DFT results

Al3InAs2Sb2 in R3m, neutral antisite Sb on the In sublattice (Sb_{In}), relative to the pure elements, supercell of 32 atoms by DFT (LDA) (remark: doubtful: it includes the strain energy of another functional's geometry) -> formation energy 1.7 eV
Sc2SbSe in P-6m2, (11-20) surface, 9.8 Å film by DFT-PBEsol -> surface energy 1.0 J/m2
Sr2PdCu4Sb3 in P-4m2, neutral Pd-on-Cu antisite (site 2 of 3), 30-atom cell, from the pure elements by DFT-r2SCAN -> formation energy -0.6 eV
Hf3RhCoCuAl3 in P-6, neutral Co-on-Al antisite, 27-atom cell by DFT-PBEsol -> density of states within about 0.4 eV of the Fermi level 0.561 states/eV per atom, spin polarisation near the Fermi level -3.69 %, net spin moment of the cell 0.404 μB, largest spin moment on one atom 0.471 μB
Fr3As in P63/mmc, neutral As interstitial, 24-atom cell by DFT-PBEsol -> density of states within about 0.4 eV of the Fermi level 1.036 states/eV per atom
BaLiP in P-6m2, (11-20) facet, 8.7 Å thick by DFT-HSE06 -> calculated band gap 1.1 eV
InHf4C2Sb, (11-20)-oriented film, thickness: approx. 8 Å, indexing: ordered cell by DFT-PBEsol -> lattice constant a 5.762 Å, lattice constant b 14.25 Å, mean distance to the nearest neighbour 2.378 Å, height between the outermost atoms 7.612 Å
RuLiF6 in P312, neutral F self-interstitial (F_{i}), relative to the pure elements, supercell of 24 atoms by DFT-HSE06 (remark: doubtful: it includes the strain energy of another functional's geometry) -> formation energy 1.8 eV
CaBi2SnO6 in R3, Ga substituting for Sn, 1 in 4 by DFT-PBEsol -> net spin moment of the cell 1 μB, largest spin moment on one atom 0.054 μB
Ni3Pt4 in R3 by DFT-PBEsol -> density of states within about 0.4 eV of the Fermi level 1.485 states/eV per atom, spin polarisation near the Fermi level -36.52 %, largest spin moment on one atom 0.735 μB
Al2PtSr in R-3m by MGGAC -> density of states within about 0.2 eV of the Fermi level 0.711 states/eV per atom, mean Fermi velocity 4.122 10⁵ m/s
Sn3TiS6Se2 in P-3m1, neutral missing Sn atom (v_{Sn}) (next to 3 S and 3 Se), 36 atoms per supercell by r2SCAN+D3(BJ) -> mean outward shift of the defect site's first shell of neighbours -0.205 Å, largest shift of a host atom 2.687 Å
CO2 in C2 by WC -> volume 9 Å³/atom; vs measured: CO2 (Pa-3): volume = 14.82 Å³/atom (150 K, diffraction)
GaIr2Sr2Ge in P4mm by vdW-DF-cx -> density of states within about 0.4 eV of the Fermi level 0.476 states/eV per atom
Au10IrAg in P-1 by DFT-HSE06 -> density of states within about 0.4 eV of the Fermi level 0.280 states/eV per atom
Zr12C6As2PSe3 in P-62m by BEEF-vdW (remark: doubtful: it includes the strain energy of another functional's geometry) -> energy of mixing from Zr4C2PSe and Zr4C2AsSe in the P-6m2 structure 3.001 meV/atom
LaNbO4 in P2/c by DFT-r2SCAN -> volume 14 Å³/atom; vs measured: LaNbO4 (C2/c): volume = 13.95 Å³/atom (diffraction)
GaGeSe in R-3m, sheet, 1 layer by r2SCAN+rVV10 -> ionization energy 5.2 eV
PtSnS3Se in Cm, 2D form, 2 ML by r2SCAN-L (remark: doubtful) -> ionization energy 6.3 eV
Ti2Hf2MoC5 in R-3m by optB88-vdW -> density of states within about 0.4 eV of the Fermi level 0.248 states/eV per atom
AlRu2Mo, (110)-oriented film, ≈8 Å thick, Ru → Cu substitution at the outermost Ru sites by DFT-HSE06 -> work function 4.4 eV
Al6GaP7 in R3, neutral Cu interstitial (Cu_{i}), relative to the pure elements, supercell of 28 atoms by DFT-HSE06 (remark: doubtful: it includes the strain energy of another functional's geometry) -> formation energy 2.1 eV
Zn5Mg2S6Se in R3m, substitutional Cu on the Zn site (Cu_{Zn}) (site 5 of 5), substitution level 1/15 by MACE-MPA-0 (machine-learned potential) -> substitution energy 1.6 eV
Cs2NaTiF6 in Fm-3m, neutral Cs vacancy, 30-atom cell by DFT-PBEsol -> density of states within about 0.4 eV of the Fermi level 0.450 states/eV per atom, spin polarisation near the Fermi level 78.69 %, net spin moment of the cell 2 μB, largest spin moment on one atom 0.605 μB